ZnO (#186), -0.5% biaxial strain in the (11-20) plane; GW (G₀W₀@r2SCAN); theoretical band gap: 2.2 eV; vs expt.: unstrained ZnO (hexagonal, P63mc): band gap = 3.3 eV
chalcopyrite CuInS₂ (#122), at 1.5 GPa; r2SCAN meta-GGA (remark: without LO-TO splitting); highest phonon wavenumber at q = 0 (without LO–TO splitting): 329 1/cm; vs expt.: CuInS2 (I-42d) at ambient pressure: highest zone-centre phonon = 328 cm⁻¹ (infrared spectroscopy)
LaAlSe₂ (#11); r2SCAN meta-GGA; static k value: 32
Co₂B (#140), +0.8% biaxial strain in the (001) plane; HSE06 hybrid DFT; magnetic moment per atom: 1.0 μB per atom; vs expt.: unstrained Co2B (I4/mcm): saturation moment per atom = 0.5222 μB (single crystal, easy-axis spontaneous magnetization from Arrott-Belov plots)
CaSO₂ (#41); r2SCAN meta-GGA; static k value: 10
RbLiMgSe₂ (#119); DFT (PBEsol); elastic stiffness constant C13: 12.11 GPa; elastic stiffness constant C33: 37.63 GPa; elastic stiffness constant C44: 8.47 GPa; ν_VRH: 0.259; vL (polycrystal): 3.446 km s⁻¹; isotropic aggregate VS: 1.966 km s⁻¹
TiPd₇ (#225), -1.5% biaxial strain in the (001) plane; GFN1-xTB (tight binding); minimum optical phonon frequency ω_min at the Γ point (imaginary modes negative): 39.19 1/cm
Ba₂GeO₄ (#139); r2SCAN meta-GGA; static k value: 35
InAl₄N₃As₂ (#119); DFT-LDA; minimum optical phonon frequency ω_min at the Γ point (imaginary modes negative): 29.01 1/cm
ordered Ta₂W₀.₅Mo₀.₅ (#38); DFT (PBEsol); mean density of states in a window of roughly ±0.4 eV centred on EF: 0.879 states/eV per atom; GH: 75.27 GPa; isotropic Young's modulus in the Voigt–Reuss–Hill (VRH) scheme: 204.0 GPa; max. Γ phonon freq. (computed cell): 216.1 1/cm; enthalpy of mixing ΔH_mix from the Cmmm end members W₅Mo and Ta₅Mo: -61.92 meV/atom; ν_VRH: 0.355
YLaO₃ (#155); mTASK; theoretical band gap: 6.2 eV
Li₆BiSb (#123); SCAN; theoretical band gap: 0.6 eV
Cd₂HgSSe₂ (#36); r2SCAN meta-GGA; minimum optical phonon frequency ω_min at the Γ point (imaginary modes negative): 27.16 1/cm
SrTiF6 (R-3m); DFT (PBEsol); minimum optical phonon frequency ω_min at the Γ point (imaginary modes negative): -31.41 1/cm; average high-frequency dielectric constant: 2.675; long-wavelength index of refraction (isotropic average): 1.635
YSc₂N (#166); MACE-MPA-0 (machine-learned potential); B0: 79 GPa
Ga₄PAs₂Bi (#38); r2SCAN meta-GGA; ΔEf: -0.3 eV per atom